DFT results

compound; symmetry; system; theory; remark; result; lab value
ZrWB4; P-6m2; -; SCAN; -; mean density of states in a window of roughly ±0.4 eV centred on EF 0.177 states/eV per atom; -
ordered Mg0.5Zn0.5O; R-3m, No. 166; +2.4% uniaxial strain along [0001], other dimensions held; GGA-PBE; -; conduction-band effective mass 0.25 m_0; -
Ni5Ge3; C2/c, No. 15; -; GGA-PBEsol; -; computed energy gap 0.00 eV; -
BaSbPO2; P4/mmm, No. 123; -; GGA-PBEsol; -; bulk modulus K 93 GPa; -
PbCl2; -; freestanding sheet, +1% uniaxial strain along a shortest lattice vector; GGA-PBEsol; -; IP 7.23 eV; -
Ba2TiPbO6; P4/mmm, No. 123; -; GGA-PBEsol; -; V/N 14.2 Å3/atom; -
InGaAsSb; P3m1; +4.5% shear strain between [0001] and [1-100]; HSEsol; -; computed energy gap 0.29 eV; -
B1 NaF; -; -; MACE-MPA-0+D3(BJ) (machine-learned potential); -; "shear modulus (VRH average) 26.95 GPa; Hill-averaged Young's modulus 64.01 GPa; single-crystal elastic constant C11 84.33 GPa; single-crystal elastic constant C12 9.02 GPa; single-crystal elastic constant C44 21.50 GPa; ν (Hill average) 0.187"; shear modulus 30.7 GPa, Young's modulus 76.99 GPa (NaCl structure, polycrystal, 298 K, Voigt-Reuss-Hill average of single-crystal constants, from single-crystal elastic constants), C11 97 GPa, C12 24.59 GPa (single crystal, 300 K), C44 28.2 GPa (NaCl type, single crystal, 298 K), Poisson's ratio 0.24 (cubic, 293 K, polycrystal average from single-crystal data)
ZnSnBr6; -; sheet, on the lattice of ZnGeBr6; HSE06@PBE; -; IP 7.76 eV; -
In2GaP3; P3m1, No. 156; +1.5% biaxial strain in the (0001) plane; HSE06@PBE; -; computed lowest direct bandgap 1.153 eV; -
WTe2; Pmn21; -1.2% biaxial strain in the (001) plane; rev-vdW-DF2; -; V/N 25.8 Å3/atom; -
GaB3P4; Cm, No. 8; -; SCAN; doubtful: it includes the strain energy of another functional's geometry; formation energy from the elements -0.29 eV atom⁻¹; -
WSSe; P-6m2, No. 187; -; LDA+SOC; doubtful; conduction-band effective mass 0.51 m_0; -
NbZrSi2O8; I-4m2, No. 119; -; DFT-LDA; doubtful; mean density of states in a window of roughly ±0.4 eV centred on EF 0.254 states/eV per atom; -
rocksalt AlN; -; -; GW (G0W0@PBE); -; computed lowest direct bandgap 7.566 eV; AlN (F-43m): smallest direct gap 5.93 eV (film, spectroscopic ellipsometry)
B1 PbS; -; -1% biaxial strain in the (001) plane; HSE06@PBE; -; computed energy gap 0.78 eV; unstrained PbS (Fm-3m): band gap 0.41 eV (powder, diffuse reflectance)
CuZn2O3; P63mc; -; MACE-MPA-0 (machine-learned potential); -; "shear modulus (VRH average) 28.25 GPa; Hill-averaged Young's modulus 78.89 GPa; single-crystal elastic constant C11 172.9 GPa; single-crystal elastic constant C12 118.4 GPa; single-crystal elastic constant C13 95.32 GPa; single-crystal elastic constant C33 176.5 GPa"; -
SnPtSe4; P-3m1, No. 164; -; optB88-vdW; -; V/N 24.3 Å3/atom; -
InAlN2; P3m1; -; GGA-PBE; doubtful: it includes the strain energy of another functional's geometry; formation energy from the elements -0.52 eV atom⁻¹; -
CdZn3STe3; Pm, No. 6; -; GGA-PBE; -; direction-averaged hole mass mh (harmonic mean) 0.220 m_0; -
LaScB2O6; R-3; -1.5% uniaxial strain along [11-20]; vdW-DF-C09; doubtful; direction-averaged hole mass mh (harmonic mean) 1.742 m_0; -
GaAlNP; P3m1; +0.8% biaxial strain in the (0001) plane; r²SCAN; -; V/N 15.5 Å3/atom; -
YScNb2O8; P1, No. 1; -0.5% uniaxial strain along [010]; MACE-MPA-0 (machine-learned potential); -; V/N 12.0 Å3/atom; -
CaZn6O7; Imm2, No. 44; -; GGA-PBE; -; "crystal density 4.952 g cm⁻³; average nearest-neighbour interatomic distance 2.017 Å; unit-cell edge length a 3.350 Å; unit-cell parameter b 23.60 Å; c 4.618 Å; average of the 4 shortest interatomic distances from the Ca site 2.227 Å"; -
Sr2HfSnO6; I4/m, No. 87; -; GGA-PBEsol; doubtful; direction-averaged hole mass mh (harmonic mean) 2.072 m_0; -
Y2Ru3Ni; R-3m, No. 166; -; GGA-PBE; -; mean density of states in a window of roughly ±0.2 eV centred on EF 0.707 states/eV per atom; -
Cu3VSe2S2; Cmm2, No. 35; -1.2% biaxial strain in the (010) plane; r²SCAN; -; "maximum distance from Se to its first-shell neighbors 2.415 Å; (010) out-of-plane strain 0.895 %"; -
ordered Zr0.25Ti0.75N; C2/m, No. 12; -; WC; -; V/N 10.1 Å3/atom; -
TaNbAsP; Pc, No. 7; -; MACE-MPA-0 (machine-learned potential); -; V/N 16.5 Å3/atom; -
ordered Ta0.5Nb0.5C; Pmc21, No. 26; on the lattice of TaNbN2; r²SCAN; -; mean density of states in a window of roughly ±0.2 eV centred on EF 0.549 states/eV per atom; -
TiPtSi2; Pmn21, No. 31; +1.5% biaxial strain in the (001) plane; r²SCAN; -; computed energy gap 0.00 eV; -
La2PbTiO6; R-3, No. 148; -; SevenNet-0 (machine-learned potential); -; "single-crystal elastic constant C44 26.82 GPa; ν (Hill average) 0.335; polycrystalline longitudinal sound velocity 4.632 km s⁻¹; polycrystalline shear wave velocity 2.309 km s⁻¹; Debye temperature ΘD from the average sound velocity 310.1 K"; -